First-principles data

As measured, bulk CuCl (F-43m) has a band gap of 3.4 eV. We ran GGA-PBE on the (110) face of nantokite (CuCl) (7.7 Å thick) and found that its theoretical minimum vertical band gap is 1.716 eV.
We ran GGA-PBEsol on ordered Cd0.4Hg0.4Zn0.2S(100) surface in Imm2 (6.1 Å thick) and found that its EA is 4.43 eV.
We ran GGA-PBE on YScAlN3 in Imm2 and found that its volume per atom is 11.7 Å^3/atom.
We ran HSE06@PBE on alpha-CdSO4(100) surface in Pmn2_1 (13.0 Å thick) and found that its theoretical energy gap is 4.90 eV.
We ran GGA-PBE on BaMgGe(100) surface in P4/nmm (9.3 Å thick) and found that its electron work function is 2.56 eV.
We ran GGA-PBEsol on a (010)-oriented slab of ordered Sn0.5Ge0.25Si0.25 (~8 Å thick, indexed on the ordered crystal's axes) and found that its unit-cell parameter a is 5.984 Å, its unit-cell edge length b is 5.994 Å, its nearest-neighbor distance averaged over all atoms is 2.610 Å and its vertical distance between the top and bottom atoms is 5.664 Å.
When a substitutional Sb impurity at the Se site (site 5 of 7) in ordered AlSe0.875S0.125 in Pm (1 out of 14) is calculated with r²SCAN+D3(BJ), the unit-cell parameter a is 6.480 Å, the unit-cell edge length b is 3.742 Å, the cell parameter along the c axis is 16.45 Å, the average of the 3 shortest interatomic distances from the doping site is 2.624 Å and the relative change in mean atomic volume is 0.973 %.
When a neutral vacancy on the Ni sublattice (next to 8 Co, 2 Mn and 2 Ni) in MnCo4Ni3 in P-4m2 (relative to the pure elements, supercell of 32 atoms) is calculated with r2SCAN meta-GGA (remark: doubtful: it includes the strain energy of another functional's geometry), the E_form is 1.59 eV.
We ran revPBE on Ca3ZnF8 in Pm-3m and found that its maximum zone-centre phonon frequency ω_max of the modelled cell is 396.5 1/cm.
When undoped WSe2 (P63/mmc) is measured, the band gap is 1.2 eV (indirect). When a substitutional S impurity at the Se site in 2H-WSe2 (1 out of 16) is calculated with HSEsol, the theoretical width of the largest electronic gap close to E_F is 1.377 eV and the theoretical highest occupied to lowest unoccupied eigenvalue gap is 1.377 eV.
We ran vdW-DF on Ba5Ta2Nb2O15 in P-3m1 (remark: doubtful: it includes the strain energy of another functional's geometry) and found that its heat of formation is -3.24 eV atom⁻¹.
When Ga3PAsSb in Imm2 is calculated with GGA-PBE, the volume per atom is 24.7 Å^3/atom.
When the (11-20) face of sudburyite (PdSb) (4.1 Å thick) is calculated with revPBE (remark: doubtful), the density of electronic states g(E) within roughly 0.2 eV on either side of the Fermi level is 0.501 states/eV per atom.
We ran HSEsol on ThTe2I2 in C2/m and found that its theoretical width of the largest electronic gap close to E_F is 1.503 eV and its theoretical highest occupied to lowest unoccupied eigenvalue gap is 1.503 eV.
When the (10-11) surface of GeSb2Se2Te2 in R-3m (3.5 Å film) is calculated with r2SCAN meta-GGA, the surface formation energy is 0.34 J/m2.
When the (10-10) surface of Sc2AlN3 in P-3m1 (8.1 Å film) is calculated with GGA-PBE, the surface formation energy is 2.87 J/m2.
Experiment gives YRh (Pm-3m) a formation enthalpy of -152 kJ/mol. When B2 YRh is calculated with GGA-PBE (remark: doubtful: it includes the strain energy of another functional's geometry), the heat of formation is -0.82 eV atom⁻¹.
When Fe2Co2PtNi in Amm2 is calculated with r2SCAN meta-GGA, the density of electronic states g(E) within roughly 0.2 eV on either side of the Fermi level is 0.711 states/eV per atom, the spin polarization near the Fermi level is -59.18 % and the max. atomic spin moment m_s is 3.001 μ_B.
When K2AlBZrO6 in R3m is calculated with GGA-PBE, the Voigt–Reuss–Hill shear modulus is 24.65 GPa, the E_VRH is 64.90 GPa, the maximum zone-centre phonon frequency ω_max of the modelled cell is 1091 1/cm and the Poisson's ratio ν_H in the Hill approximation is 0.317.
We ran HSE06+D3(BJ) on the (11-20) surface of CdHgSeTe in R3m (4.5 Å film) and found that its EA is 3.55 eV.
We ran GGA-PBE on the (10-10) surface of SiC in P63/mmc (12.4 Å film) and found that its density of electronic states g(E) within roughly 0.2 eV on either side of the Fermi level is 0.369 states/eV per atom.
When 9R-ZnS(11-20) surface (3.8 Å thick) is calculated with r2SCAN meta-GGA (remark: doubtful: it includes the strain energy of another functional's geometry), the surface formation energy is 0.41 J/m2.
We ran MACE-MPA-0+D3(BJ) (machine-learned potential) on K2H4PN in Pm (remark: doubtful: the cell and its end members may not have kept one structure) and found that its ΔH_mix relative to KH2N (P21/m) and KH2P (P21/m) is 24.02 meV per atom.
When CoNiAl2(100) surface in P2_1 (4.6 Å thick) is calculated with r2SCAN meta-GGA, the electron work function is 4.70 eV.